| compound | space group | case | functional | remark | result | lab value |
|---|---|---|---|---|---|---|
| P63/mmc Cd(0001) on Fm-3m Li2O(111) | - | - | r2SCAN+rVV10 | - | shortest nearest-neighbour distance across the interface 2.44 Å; dipole-induced potential shift at the interface 1.25 eV | - |
| F-43m BeS(110) on F-43m GaP(110) | - | - | r2SCAN+rVV10 | - | work of separation W_sep 0.206 J m-2; shortest nearest-neighbour distance across the interface 2.19 Å; dipole-induced potential shift at the interface -0.136 eV | - |
| CuAu I | - | - | r²SCAN | - | volume 14.5 A^3/atom | volume = 14.39 Å³/atom (diffraction) |
| Mo3Ga(100) [Pm-3n]/TiC(100) [Fm-3m] interface | - | - | r2SCAN+rVV10 | - | work of separation W_sep 2.95 J m-2; shortest nearest-neighbour distance across the interface 1.99 Å; Φ(film) − Φ(substrate) -0.490 eV | - |
| GaPO4(10-10) [P3121] covered by HfO2(011) [Pbca] | - | - | r2SCAN+rVV10 with HSE06 band edges | - | Ev(film) - Ev(substrate) 3.62 eV; Ec(film) - Ec(substrate) 2.92 eV | - |
| C2 Cr1 Ti1 | No. 166 | nonmagnetic calculation | r²SCAN | - | E_form -0.36 eV/atom | - |
| monolayer PdS2 stacked on monolayer WSe2 | - | - | HSE06 with r2SCAN's spin-orbit shift | - | calculated bandgap of the bottom layer 1.72 eV; calculated bandgap of the top layer 2.21 eV | - |
| SrO(100) [Fm-3m]/CaO(100) [Fm-3m] interface | - | - | r2SCAN+rVV10 | - | work of separation W_sep 0.531 J m-2; shortest nearest-neighbour distance across the interface 2.53 Å; dipole-induced potential shift at the interface 0.0216 eV | - |
| Ta(100) [Im-3m]/InGaO3(10-12) [P63/mmc] interface | - | - | r2SCAN+rVV10 | this method failed a lab check: work of separation | work of separation W_sep 3.48 J m-2 | - |
| Nb(110) [Im-3m]/Ag2GeO3(011) [P212121] interface | - | - | r2SCAN+rVV10 | this method failed a lab check: work of separation | work of separation W_sep 3.89 J m-2 | - |
| Ni2Ge(101) [Pnma]/MnF2(110) [P42/mnm] interface | - | - | r2SCAN+rVV10 | - | shortest nearest-neighbour distance across the interface 2.01 Å; dipole-induced potential shift at the interface -0.125 eV | - |
| D022 NbAl3 | - | - | r²SCAN | - | modulus of elasticity in shear 115 GPa; modulus of elasticity in tension 269 GPa | - |
| SrWO4(001) [I41/a]/GaAs(110) [F-43m] interface, lattice match 2 | - | - | r2SCAN+rVV10 | - | work of separation W_sep 0.553 J m-2; shortest nearest-neighbour distance across the interface 2.06 Å; dipole-induced potential shift at the interface -0.712 eV | - |
| Al0.25Ga0.75As/Al0.3125Ga0.6875As heterojunction, pseudomorphic on GaAs(110) | - | - | HSE06 + SOC | - | Ec(second layer) - Ec(first layer) 0.0580 eV; Ev(first layer) - Ev(second layer) 0.0369 eV; calculated bandgap of the first layer 1.62 eV; calculated bandgap of the second layer 1.72 eV | - |
| W(110)–PbWO4(101) interface | - | - | r2SCAN+rVV10 with HSE06 band edges | - | electron barrier height 1.73 eV | - |
| Ba3Nb2O8(0001) [R-3m]/WSe2(0001) [P63/mmc] interface | - | - | r2SCAN+rVV10 | - | work of separation W_sep 0.326 J m-2; shortest nearest-neighbour distance across the interface 3.56 Å; dipole-induced potential shift at the interface -0.457 eV | - |
| Pt(111)–NaTaO3(120) interface | - | - | r2SCAN+rVV10 | this method failed a lab check: a work of adhesion's change between two substrates | work of separation W_sep 0.880 J m-2; interfacial work of adhesion (bounded above by 2γ of the metal) 0.883 J m-2; contact angle θ 125 ° | - |
| MgB4(100) [Pnma] covered by GeSe(100) [Pnma] | - | - | r2SCAN+rVV10 with HSE06 band edges | - | Ev(film) - Ev(substrate) -1.35 eV; Ec(film) - Ec(substrate) -0.693 eV | - |
| Ni2In3(0001) [P-3m1]/YIr2(100) [Fd-3m] interface | - | - | r2SCAN+rVV10 | - | work of separation W_sep 3.13 J m-2; shortest nearest-neighbour distance across the interface 2.47 Å; Φ(film) − Φ(substrate) 0.552 eV | - |
| ZnAlAsSe | R3m | - | r²SCAN | - | modulus of elasticity in shear 38 GPa; modulus of elasticity in tension 95 GPa | - |
| Au(111) on MgWO4(010) (wolframite structure) | - | - | r2SCAN+rVV10 | - | film–substrate separation 2.72 Å | - |
| Ag(100) [Fm-3m]/CaSnO3(01-12) [R-3] interface, lattice match 2 | - | - | r2SCAN+rVV10 | - | shortest nearest-neighbour distance across the interface 2.32 Å; dipole-induced potential shift at the interface 0.595 eV | - |
| Fm-3m Pt(110) on P21/m Ta2Se3(10-1) | - | - | r2SCAN+rVV10 | - | work of separation W_sep 1.77 J m-2; shortest nearest-neighbour distance across the interface 2.39 Å; Φ(film) − Φ(substrate) 0.846 eV | - |
| Si1 Y2(001) surface | No. 139 | - | r²SCAN | - | γ_surf 1.00 J m-2 | - |
| Ni3Ge(110) [Pm-3m]/Ge2ON2(110) [Cmc21] interface | - | - | r2SCAN+rVV10 with HSE06 band edges | this method failed a lab check: a barrier's change between two metals on one substrate | electron barrier height 2.06 eV; hole barrier height 2.40 eV | - |
| VFeSb(110) [F-43m] covered by MoO3(100) [Pnma] | - | - | r2SCAN+rVV10 with HSE06 band edges | - | Ev(film) - Ev(substrate) -2.50 eV; Ec(film) - Ec(substrate) -0.742 eV | - |
| Cu(Ir) alloy at 750 K | - | - | r²SCAN | - | free energy of solute segregation to grain boundaries -0.123 eV; E_seg at the most stable site -0.261 eV; volume increase per atom of solute in solid solution 3.79 Å³ | - |
| La3Ni4P4 | Immm | - | r²SCAN | - | relative mass increase Δm/m0 for the first Mg uptake step 6.3 % | - |
| PrMg(100) [Pm-3m]/Cu(100) [Fm-3m] interface, lattice match 2 | - | - | r2SCAN+rVV10 | - | work of separation W_sep 2.43 J m-2; shortest nearest-neighbour distance across the interface 2.70 Å; Φ(film) − Φ(substrate) -1.89 eV | - |
| P4/nmm LaSF(001) on R-3m KYS2(0001) | - | - | r2SCAN+rVV10 | - | work of separation W_sep 0.246 J m-2; shortest nearest-neighbour distance across the interface 3.21 Å; dipole-induced potential shift at the interface 2.14 eV | - |
| Pm-3m SrTiO3(100) on Fd-3m MgIn2S4(100) | - | - | r2SCAN+rVV10 with HSE06 band edges | - | Ev(film) - Ev(substrate) 0.0949 eV; Ec(film) - Ec(substrate) 0.704 eV | - |
| P4/mmm MnAl(201) on P63/mmc Ti3AlC2(0001) | - | - | r2SCAN+rVV10 | - | shortest nearest-neighbour distance across the interface 2.61 Å | - |